Within r²SCAN, BePaGe [P4/nmm, no. 129] is found to have an average volume per atom of 18 Å3/atom.

Mn2InAsTe [I4mm] was studied in r2SCAN+rVV10, where its average volume per atom equals 25 Å3/atom.

Within HSEsol, Sr<sub>2</sub>SiSe<sub>4</sub> [Pnma, no. 62] is found to have an average volume per atom of 31 Å3/atom.

LiO3 [Imm2] was studied in r2SCAN+rVV10, where its average volume per atom equals 9 Å3/atom. As measured, LiO3 (Imm2) has a volume of 9.78 Å³/atom (diffraction).

Within r²SCAN, Ag<sub>2</sub>Na [Fd-3m, no. 227] is found to have an average volume per atom of 21 Å3/atom. As measured, it has a volume of 20.72 Å³/atom (diffraction).

Within r²SCAN, Ba<sub>4</sub>S<sub>3</sub> [Pm-3m, no. 221] is found to have an average volume per atom of 38 Å3/atom.

Within r2SCAN+rVV10, lead carbodiimide (PbCN<sub>2</sub>) [R3, no. 146] is found to have an average volume per atom of 14 Å3/atom. In the lab, PbCN2 (Pna21) shows a volume of 15.75 Å³/atom (diffraction).

AlBaGeH [Cc, no. 9] was studied in HSE, where its average volume per atom equals 21 Å3/atom. Experimentally, AlBaGeH (P3m1) has a volume of 21.32 Å³/atom (300 K, diffraction).

Within r2SCAN+U, KMnWF6 [R3] is found to have an average volume per atom of 16 Å3/atom.

MoUB<sub>4</sub> [Pbam, no. 55] was studied in r²SCAN, where its average volume per atom equals 11 Å3/atom.

Within r²SCAN, VCuO<sub>3</sub> [Cmcm, no. 63] is found to have an average volume per atom of 14 Å3/atom.

Fe<sub>2</sub>RbTe<sub>3</sub> [Cmcm, no. 63] was studied in r2SCAN+rVV10, where its average volume per atom equals 31 Å3/atom.